TiTa2NbC4 (space group P2/m), B substituting for C (next to 1 Nb, 3 Ta and 2 Ti), 25% B; PBEsol; lattice parameter a: 5.439 Å; unit-cell edge length b: 3.141 Å; cell parameter along the c axis: 5.442 Å; ⟨d_NN⟩ (dopant site, 6-fold coordination): 2.239 Å; volumetric strain based on volume per atom: 2.087 %
SiSn (space group #160), Al substituting for Si (AlSi) (site 5 of 7), doped with 4.76% aluminum; PBEsol; lattice parameter a: 4.236 Å; cell parameter along the c axis: 73.00 Å; ⟨d_NN⟩ (dopant site, 4-fold coordination): 2.634 Å; volumetric strain based on volume per atom: 0.313 %
YI3 (space group #148); PBE+D3(BJ); lattice parameter a: 7.433 Å; cell parameter along the c axis: 20.66 Å; ρ_calc: 4.733 g/cm^3; avg. NN distance r_NN: 3.018 Å; mean nearest-neighbour (NN) distance of yttrium for a coordination number of 6: 3.018 Å; vs expt.: a = 7.505 Å (powder, Debye-Scherrer X-ray diffraction), density 4.62 g/cm³ (trigonal)
InGaAlN3 (space group #44); PBEsol; lattice parameter a: 3.255 Å; unit-cell edge length b: 3.258 Å; cell parameter along the c axis: 13.90 Å
InP, (110) film, about 8 Å thick; PBE; lattice parameter a: 4.213 Å; unit-cell edge length b: 5.959 Å; avg. NN distance r_NN: 2.557 Å; out-of-plane distance between the outermost atoms: 6.822 Å
La4S3Te3 (space group #8), I substituting for Te (ITe) (site 3 of 3), 1-in-9 replacement; PBE+D3(BJ); lattice parameter a: 7.615 Å; unit-cell edge length b: 4.400 Å; ⟨d_NN⟩ (dopant site, 3-fold coordination): 3.218 Å; volumetric strain based on volume per atom: -0.601 %
HfZrSe2Te2, free-standing 2D crystal; PBEsol; lattice parameter a: 3.802 Å; unit-cell edge length b: 6.589 Å; avg. NN distance r_NN: 2.722 Å; out-of-plane distance between the outermost atoms: 3.363 Å; mean nearest-neighbour (NN) distance of zirconium for a coordination number of 6: 2.777 Å
In2AlGaAsSb3 (space group #38), Si substituting for Ga (SiGa), 1-in-4 replacement; PBEsol; lattice parameter a: 4.435 Å; unit-cell edge length b: 8.787 Å; cell parameter along the c axis: 12.39 Å; ⟨d_NN⟩ (dopant site, 4-fold coordination): 2.579 Å; volumetric strain based on volume per atom: 0.113 %